According to hybrid DFT (HSE06), K₂MgGeTe₄ [I-42m] has a computed band gap Eg of 1.34 eV. At the HSE06 with spin-orbit coupling level, potassium sodium antimonide (KNa₂Sb) [Fm-3m] shows a computed band gap Eg of 1.30 eV. When it is measured, the band gap is 1.0 eV. According to DD-RSH-CAM with spin-orbit coupling, Cu₂ZnSiTe₂S₂ [C2] has a computed band gap Eg of 1.74 eV. At the an optimally tuned hybrid level, beta-aluminum titanate [Cmcm] shows a computed band gap Eg of 5.77 eV. At the HSE06+D3 level, indium antimonide shows a computed band gap Eg of 0.61 eV. When it is measured, the band gap is 0.18 eV (cubic, 300 K). At the hybrid DFT (HSE06) level, calcium arsenide (CaAs₂) [I4₁22] shows a computed band gap Eg of 0.88 eV. According to DD-r2SCANH with spin-orbit coupling, Sn₄TeS₃ [P-1] has a computed band gap Eg of 0.97 eV. At the hybrid DFT (HSE06) level, Ba₂B₄Se₁₃ [P2₁/c] shows a computed band gap Eg of 2.25 eV. According to hybrid DFT (HSE06), indium gallium antimonide (In₇GaSb₈) [F-43m] (remark: without spin-orbit coupling) has a computed band gap Eg of 0.26 eV. At the DD-RSH-CAM with spin-orbit coupling level, mercury cadmium beryllium sulfide (HgCdBe₂S₄) [I-42m] shows a computed band gap Eg of 3.06 eV. At the hybrid DFT (HSE06) level, strontium platinum oxide (Sr₄PtO₆) [R-3c] shows a computed band gap Eg of 3.97 eV. According to r2SCANh, lutetium tantalum oxide (Lu₃TaO₇) [C222₁] has a computed band gap Eg of 4.79 eV. At the r2SCAN+U level, La5V2O12 [C2] shows a computed band gap Eg of 1.47 eV. According to HSE06+D3, potassium beryllium arsenide (K₄BeAs₂) [R-3m] has a computed band gap Eg of 1.78 eV. According to r2SCAN+rVV10, lithium tantalum oxide (Li₅TaO₅) [C2/m] has a computed band gap Eg of 4.32 eV. At the DFT (PBEsol) level, the Ag-Sn compound Ag₇Sn [P-6m2] shows a computed band gap Eg of 0.00 eV. According to hybrid DFT (HSE06), La₂GeTe₄ [C2/m] has a computed band gap Eg of 1.18 eV. According to hybrid DFT (HSE06), Ca₃BN₃ [P4/mmm] has a computed band gap Eg of 1.31 eV. According to hybrid DFT (HSE06), Ag₂BeSiS₄ [Pc] has a computed band gap Eg of 3.59 eV. According to hybrid DFT (HSE06), potassium barium tin telluride (K₂BaSnTe₄) [I-42m] has a computed band gap Eg of 1.72 eV. According to hybrid DFT (HSE06), KSb3O4Cl2 [Amm2] has a computed band gap Eg of 2.99 eV. At the r2SCANh level, Ta₃O₇F [Cmmm] shows a computed band gap Eg of 3.62 eV. At the DFT (r2SCAN) level, the La-Cu compound LaCu₂ [P6/mmm] shows a computed band gap Eg of 0.00 eV. According to rev-vdW-DF2, SrCuSF [P4/nmm] has a computed band gap Eg of 1.59 eV. Measurements on SrCuSF (P4/nmm) find a band gap of 3.1 eV.